CoPd2Ni5 (space group Immm), (001) surface, 15.0 Å film by r²SCAN → mean nearest-neighbour distance 2.454 angstrom, slab thickness d between the centres of the outermost atoms 14.35 angstrom, min. internuclear distance 2.420 angstrom
Zr2CrZn (space group P4/mmm) by LDA → density of states N(E) averaged over approximately E$_{F}$ ± 0.2 eV 1.099 states/eV per atom, mean Fermi velocity ⟨v$_{F}$⟩ 2.858 10⁵ m/s
NiCu (space group C2/m), (001) surface, 17.0 Å film by PET-OMat-S (machine-learned potential) → surface energy σ 2.0 J/m^2
Ca$_{2}$V$_{2}$O$_{7}$ (space group C2/m, monoclinic), (110)-oriented surface, 11.2 Å film by HISS → theoretical E$_{g}$ (direct) 5.755 eV; vs experiment: bulk Ca2V2O7 (P-1): band gap 2.67 eV (powder, UV-visible absorption edge)
ordered In$_{0.8}$Al$_{0.2}$P$_{0.4}$Sb$_{0.6}$ (space group C2, monoclinic), (100)-oriented surface, 19.5 Å film by PBEsol → E$_{vac}$ − E$_{VBM}$ 4.3 eV
Na$_{5}$InS$_{4}$ (space group P2$_{1}$/m, monoclinic), $\mathrm{Al_{In}}$, 1 in 4 by DD-r²SCANH → theoretical largest gap near E$_{F}$ 4.387 eV, theoretical energy gap between occupied and unoccupied states 4.387 eV
MgMnAu$_{2}$ (space group P4/mmm, tetragonal), (110)-oriented surface, 9.1 Å film by r²SCAN → density of states N(E) averaged over approximately E$_{F}$ ± 0.2 eV 0.380 states/eV per atom, DOS spin polarization near E$_{F}$ -11.65 %, maximum site-projected spin moment 4.326 μB
YRh$_{5}$SnP$_{2}$ (space group P4/mmm, tetragonal) by r²SCAN+rVV10 → density of states N(E) averaged over approximately E$_{F}$ ± 0.4 eV 0.382 states/eV per atom